{"compound": "NiRu₂Si₆", "space_group": "Immm, #71", "system": "in the Co₂NiSi₆ lattice", "method": "PBEsol", "calculated band gap [eV]": 0.00}
{"compound": "TiZrSi₂", "space_group": "Pmmm, #47", "system": "external pressure of 6 GPa", "method": "r2SCAN", "calculated band gap [eV]": 0.00}
{"compound": "Cd₂SSe", "space_group": "I2₁2₁2₁, #24", "system": "+2% (001) biaxial strain", "method": "TPSS", "calculated band gap [eV]": 0.87}
{"compound": "Pb2ZrTiO6", "space_group": "P4mm", "method": "HSE06", "calculated band gap [eV]": 3.52}
{"compound": "antiperovskite Fe3RhN", "space_group": "Pm-3m", "system": "-0.5% biaxial strain in the (001) plane", "method": "PBE", "calculated band gap [eV]": 0.00}
{"compound": "MoAs", "space_group": "I4₁md, #109", "system": "in the TaAs lattice", "method": "HSE06", "calculated band gap [eV]": 0.00}
{"compound": "wurtzite MgO", "space_group": "P63mc", "experiment": "MgO (rock salt, Fm-3m): band gap = 7.7 eV", "method": "HSE03", "calculated band gap [eV]": 4.75}
{"compound": "FeLiF₄", "space_group": "I4₁/amd, #141", "method": "r2SCANh", "remark": "not the ground state", "calculated band gap [eV]": 3.54}
{"compound": "V2SSe3", "space_group": "P3m1", "system": "on the lattice of Mo2SSe3", "method": "vdW-DF-cx", "calculated band gap [eV]": 0.00}
{"compound": "SnO₂", "space_group": "P3₁21, #152", "experiment": "SnO2 (P42/mnm): band gap = 3.6 eV (300 K, optical)", "method": "r2SCAN+rVV10", "calculated band gap [eV]": 2.23}
{"compound": "Sn5MgS6", "space_group": "P4mm", "method": "HSE06@PBE", "calculated band gap [eV]": 0.57}
{"compound": "LiAg3Cl4", "space_group": "P-43m", "method": "HSE06", "calculated band gap [eV]": 3.44}
{"compound": "MgO₂", "space_group": "R-3m, #166", "system": "applied [1-100]–[0001] shear of +5.4%", "experiment": "MgO2 (Pa-3): optical gap = 4.41 eV (nanostructure, UV-Vis absorption)", "method": "GW (G0W0 from LDA)", "calculated band gap [eV]": 5.17}
{"compound": "Mo₂TiHfS₈", "space_group": "C2/m, #12", "method": "HSE06", "calculated band gap [eV]": 0.00}
{"compound": "FeNbSe4", "space_group": "P-6m2", "system": "+1.2% biaxial strain in the (0001) plane", "method": "LDA", "calculated band gap [eV]": 0.00}
{"compound": "Ti₂YCsO₆", "space_group": "P4/mmm, #123", "system": "in the CsLaTi₂O₆ lattice", "method": "PBE", "remark": "doubtful", "calculated band gap [eV]": 1.44}